Simulation summary

Task: estimate the GFN1-xTB (tight binding) result for Mo1 Nb1 S8 W2 (P-6m2, hexagonal).
Answer: atomic volume 17 Å³/atom

Q: What does LDA give for antimony (R-3m, rhombohedral) (started as P21/m) (remark: doubtful)?
A: The density of states within about 0.4 eV of the Fermi energy is 0.425 states/eV per atom.

Q: What does MACE-MPA-0 (machine-learned potential) give for a sheet of CoBrCl (+1.5% biaxial strain in its plane)?
A: The strain energy per atom is 3.031 meV atom⁻¹ and the avg. in-plane σ2D (tension > 0) is 0.813 N/m.

Task: estimate the PBEsol result for Mg2Cu (Fddd) (+2% uniaxial strain along [010]).
Answer: density of states within about 0.4 eV of the Fermi energy 0.346 states/eV per atom, strain energy per atom 1.775 meV atom⁻¹ and uniaxial stress σ (positive in tension) 1.695 GPa

Task: estimate the LDA result for Cr1 S4 V1 (P-6m2, hexagonal) (remark: doubtful: it includes the strain energy of another functional's geometry).
Answer: ΔEf -1.0 eV atom⁻¹

Q: What does PBE+D3(BJ) give for Hf3 Te10 V2 (P-3m1, trigonal) (remark: doubtful: the average over energy may be far from the value at the Fermi level itself, and can even change the other way)?
A: The density of states within about 0.4 eV of the Fermi energy is 0.522 states/eV per atom.

Task: estimate the PBE+D3(BJ) result for Mg1 O2 Sn1 (P4mm, tetragonal).
Answer: calculated smallest direct gap 1.921 eV

Task: estimate the MACE-MPA-0 (machine-learned potential) result for Mg1 O2 Zn1 (R-3m, rhombohedral) (-1% uniaxial strain along [0001]).
Answer: atomic volume 10 Å³/atom

Task: estimate the PET-OMAD-S (machine-learned potential) result for Ag1 In2 Sn2 (I4/mmm, tetragonal) (+1% uniaxial strain along [110]).
Answer: strain energy per atom 0.154 meV atom⁻¹ and uniaxial stress σ (positive in tension) 0.200 GPa

Q: What does MACE-MPA-0 (machine-learned potential) give for hexagonal tungsten trioxide (P6/mmm, hexagonal)?
A: The elastic stiffness coefficient c44 is 49.60 GPa, the ν_VRH is 0.251, the longitudinal sound velocity vl (polycrystalline) is 6.917 km s⁻¹, the S-wave velocity of the polycrystalline material is 3.990 km s⁻¹ and the elastic Debye temperature θD is 526.8 K.
Experiment gives WO3 (phase not stated) a Debye temperature of 380 K (1 to 55 K, calorimetric, heat capacity).

Q: What does PBEsol give for smithsonite (zinc carbonate) (R-3c, rhombohedral) (+0.75% biaxial strain in the (0001) plane)?
A: The atomic volume is 9 Å³/atom.
When unstrained ZnCO3 (R-3c) is measured, the volume is 9.39 Å³/atom (diffraction).

Q: What does PBEsol give for Sc2InN3 (Immm) (+2.4% biaxial strain in the (001) plane)?
A: The low-frequency dielectric constant is 56.

Task: estimate the WC result for gallium antimonide (Immm, orthorhombic) (remark: doubtful: it includes the strain energy of another functional's geometry).
Answer: energy relative to zinc blende 131.6 meV atom⁻¹

Task: estimate the PBE result for aluminum arsenide (remark: without LO-TO splitting).
Answer: ω_max(Γ) 346 cm-1
Experiment gives AlAs (F-43m) a highest zone-centre phonon of 363 cm⁻¹ (zinc blende, Raman).

Q: What does r2SCAN+rVV10 give for Ga2 S1 Se1 (P-6m2, hexagonal)?
A: The calculated E_gap is 1.5 eV.

Q: What does HSE06@PBE give for F4 H3 K1 (R-3c, rhombohedral) (+1.5% uniaxial strain along [1-100])?
A: The calculated E_gap is 9.6 eV.